Simulation summary

formula & symmetry & case & theory & remark & result & measured \\
\hline
antifluorite Li$_{2}$S & Fm$\bar{3}$m & under biaxial strain of +3.6% in the (110) plane, other dimensions fixed & GGA-PBE & - & lowest zone-centre optic mode frequency (negative when imaginary) 257.0 cm-1; ε$_{∞}$ (isotropic average) 3.844 & - \\
Cd3PAs & Pmm2 & - & PET-OMAD-S (machine-learned potential) & - & lowest zone-centre optic mode frequency (negative when imaginary) 25.10 cm-1 & - \\
cubic SrTiO3 & Pm-3m & -3% biaxial strain in the (111) plane & rigid-ion Morse (force field) & - & lowest zone-centre optic mode frequency (negative when imaginary) 163.4 cm-1 & - \\
FePt2Mn & Pmmm & - & PET-OMat-S (machine-learned potential) & not the ground state & lowest zone-centre optic mode frequency (negative when imaginary) 94.84 cm-1 & - \\
anatase-type O$_{2}$Zr & - & - & GGA-PBEsol & - & lowest zone-centre optic mode frequency (negative when imaginary) 125.4 cm-1 & - \\
CdHgSeTe & Pmm2 & - & Stillinger-Weber (force field) & - & lowest zone-centre optic mode frequency (negative when imaginary) 71.46 cm-1 & - \\
Pt4NiAl3 & P3m1 & - & MACE-MPA-0 (machine-learned potential) & - & lowest zone-centre optic mode frequency (negative when imaginary) 39.00 cm-1 & - \\
Ga$_{2}$NP & P3m1 & - & GGA-PBEsol & - & lowest zone-centre optic mode frequency (negative when imaginary) 88.85 cm-1 & - \\
rhombohedral Sb$_{2}$Se$_{3}$ & R$\bar{3}$m & - & LDA & - & lowest zone-centre optic mode frequency (negative when imaginary) 57.50 cm-1 & - \\
HfS$_{3}$ & P2$_{1}$/m & - & PBE+D3(BJ) & - & lowest zone-centre optic mode frequency (negative when imaginary) 72.79 cm-1 & - \\
AuAg2Sb & P-6m2 & - & MACE-MPA-0 (machine-learned potential) & - & lowest zone-centre optic mode frequency (negative when imaginary) 34.31 cm-1 & - \\
CInScZr & P$\bar{6}$m2 & - & PET-OMat-S (machine-learned potential) & - & lowest zone-centre optic mode frequency (negative when imaginary) 51.49 cm-1 & - \\
RuPd & P4/mmm & - & r²SCAN & - & lowest zone-centre optic mode frequency (negative when imaginary) 157.7 cm-1 & - \\
ZnTiCO & R3m & - & GGA-PBE & - & lowest zone-centre optic mode frequency (negative when imaginary) 136.7 cm-1 & - \\
Ba$_{2}$O$_{6}$PSb & Fm$\bar{3}$m & - & PBE+D3 & - & lowest zone-centre optic mode frequency (negative when imaginary) -131.2 cm-1 & - \\
CsKS & F$\bar{4}$3m & - & PET-OMAD-S+D3(BJ) (machine-learned potential) & - & lowest zone-centre optic mode frequency (negative when imaginary) 95.84 cm-1 & - \\
IrPtSi$_{4}$Ti$_{2}$ & Pm & - & PET-MAD-S 1.6 (machine-learned potential) & - & lowest zone-centre optic mode frequency (negative when imaginary) 40.44 cm-1 & - \\
F$_{2}$N$_{2}$SiTi & Cmmm & - & LDA & doubtful & lowest zone-centre optic mode frequency (negative when imaginary) -264.2 cm-1 & - \\
ordered CoGe$_{0.25}$Si$_{0.75}$ & R3 & - & GFN1-xTB (tight binding) & - & lowest zone-centre optic mode frequency (negative when imaginary) 142.7 cm-1 & - \\
tetragonal BaO$_{3}$Ti & - & (100) biaxial strain, ε = +0.75% & GGA-PBEsol & - & lowest zone-centre optic mode frequency (negative when imaginary) -153.0 cm-1; ε$_{∞}$ (isotropic average) 6.202; zero-frequency electronic refractive index (directional average) 2.490 & unstrained BaO3Ti (P4mm): refractive index 2.39 (single crystal, wavelength not explicitly stated); unstrained BaO3Ti (tetragonal perovskite, P4mm): electronic permittivity 5.3 (single crystal, ellipsometry) \\
ZrGeTe & P4/nmm & - & r²SCAN & - & lowest zone-centre optic mode frequency (negative when imaginary) 67.99 cm-1 & - \\
KLaNb2O6 & P4/mmm & - & GGA-PBE & - & lowest zone-centre optic mode frequency (negative when imaginary) 43.21 cm-1 & - \\
Ga2TeS & P-6m2 & +1.5% biaxial strain in the (0001) plane, other dimensions held & PBE+D3(BJ) & - & lowest zone-centre optic mode frequency (negative when imaginary) 21.79 cm-1 & - \\
Mg$_{6}$S$_{4}$SeTe & P3m1 & - & PET-OMat-S (machine-learned potential) & - & lowest zone-centre optic mode frequency (negative when imaginary) 29.54 cm-1 & - \\
antifluorite Mg2Sn & Fm-3m & at 2 GPa & GGA-PBE & - & lowest zone-centre optic mode frequency (negative when imaginary) 198.3 cm-1 & - \\
KTaO3 & Pm-3m & - & GGA-PBE & - & lowest zone-centre optic mode frequency (negative when imaginary) -49.28 cm-1 & - \\
O$_{6}$Sr$_{2}$TiZr & Fm$\bar{3}$m & - & GGA-PBEsol & - & lowest zone-centre optic mode frequency (negative when imaginary) -146.5 cm-1 & - \\
LuO$_{3}$Y & P3m1 & - & MACE-MPA-0 (machine-learned potential) & - & lowest zone-centre optic mode frequency (negative when imaginary) 111.1 cm-1 & - \\
RhRu$_{3}$ & P$\bar{6}$m2 & (0001) biaxial strain, ε = -1% & GGA-PBE & - & lowest zone-centre optic mode frequency (negative when imaginary) 122.4 cm-1 & - \\
ordered In$_{0.75}$Ga$_{0.25}$S & Cmmm & same cell size and shape as In$_{3}$GaSe$_{4}$ & MACE-MPA-0 (machine-learned potential) & - & lowest zone-centre optic mode frequency (negative when imaginary) -121.0 cm-1 & - \\
LiNbO$_{3}$ & R$\bar{3}$c & - & GGA-PBEsol & - & lowest zone-centre optic mode frequency (negative when imaginary) -355.2 cm-1; ε$_{∞}$ (isotropic average) 6.575; zero-frequency electronic refractive index (directional average) 2.564 & LiNbO3 (R3c): electronic permittivity 4.5 (single crystal, at 1060 nm, square of refractive index at 1.06 um), refractive index 2.2 (at 1060 nm, 298 K) \\
HfS$_{2}$Se$_{2}$Sn & P2/m & - & PBE+D3(BJ) & - & lowest zone-centre optic mode frequency (negative when imaginary) 40.50 cm-1 & - \\